First-principles data

tetragonal Fe5CoGa2 [No. 123]
functional: r²SCAN
bulk modulus K: 168 GPa

tetragonal Sc6Al4N3 [No. 123]
functional: r²SCAN
bulk modulus K: 111 GPa

hexagonal ScB3O6 [No. 176]
functional: r²SCAN
bulk modulus K: 30 GPa

orthorhombic strontium stannate [No. 62]
functional: r²SCAN
bulk modulus K: 162 GPa

Pt4BeGe2Si [P21]
functional: GGA-PBEsol
bulk modulus K: 182 GPa

PbHfO3 [R3c]
functional: r²SCAN+rVV10
bulk modulus K: 118 GPa
measured: PbHfO3 (orthorhombic perovskite, Pbam): bulk modulus = 142 GPa

Ba2PdO2Cl2 [I4/mmm]
functional: r²SCAN+rVV10
bulk modulus K: 69 GPa

BaTi2O5 [Pnma]
functional: r²SCAN
bulk modulus K: 57 GPa

KNi2Si2 [I4/mmm]
functional: r²SCAN
bulk modulus K: 33 GPa

tetragonal Sc4TaGe3 [No. 140]
functional: GGA-PBEsol
bulk modulus K: 109 GPa

orthorhombic Sc2SbSe [No. 59]
functional: r²SCAN
bulk modulus K: 75 GPa

Er2Ti2O7 [Fd-3m]
functional: r²SCAN+U
bulk modulus K: 210 GPa
measured: bulk modulus = 220 GPa (cubic pyrochlore, powder, high-pressure XRD equation of state)

rhombohedral TlScO2 [No. 166]
functional: r²SCAN+rVV10
bulk modulus K: 117 GPa

hexagonal Lu2O2Se (lutetium oxyselenide) [No. 194]
functional: r²SCAN+rVV10
bulk modulus K: 133 GPa

monoclinic ordered Sn0.5Ge0.5F2 [No. 4]
functional: r²SCAN+rVV10
bulk modulus K: 21 GPa

monoclinic Sc6Ta2C7 [No. 12]
functional: r²SCAN
bulk modulus K: 184 GPa

TiGaAlGe [P4/nmm]
functional: LDA
bulk modulus K: 123 GPa

orthorhombic Hf2Ta5W2N10 [No. 25]
functional: r²SCAN
bulk modulus K: 264 GPa

orthorhombic Co2NiSn6 [No. 71]
functional: r²SCAN
bulk modulus K: 104 GPa

Mg4Ti15ReN20 [P4/m]
functional: r²SCAN
bulk modulus K: 278 GPa

orthorhombic CaLuYO4 [No. 62]
functional: r²SCAN
bulk modulus K: 143 GPa

monoclinic HgCrO4 (mercuric chromate) [No. 14]
functional: r²SCAN
bulk modulus K: 28 GPa

cubic ordered Ge0.25Si0.75C [No. 215]
functional: r²SCAN+rVV10
bulk modulus K: 220 GPa

cubic NiRuP [No. 216]
functional: r²SCAN
bulk modulus K: 240 GPa

Pr2Ti3O9 [C2]
functional: r²SCAN
bulk modulus K: 198 GPa

Li2Mg3BeIn2Te8 [C2]
functional: r²SCAN+rVV10
bulk modulus K: 35 GPa

tetragonal Cu3VTe4 (copper vanadium telluride) [No. 111]
functional: r²SCAN+rVV10
bulk modulus K: 27 GPa

tetragonal Er8Os5Cu3 [No. 123]
functional: r²SCAN
bulk modulus K: 116 GPa

tetragonal ZnBeTe2 [No. 122]
functional: r²SCAN+rVV10
bulk modulus K: 57 GPa

monoclinic CsNaMnAs2O6 [No. 14]
functional: r²SCAN+U
bulk modulus K: 29 GPa

trigonal AlSiO3 [No. 162]
functional: r²SCAN
bulk modulus K: 167 GPa

tetragonal AgCu2TaSe4 [No. 111]
functional: r²SCAN
bulk modulus K: 31 GPa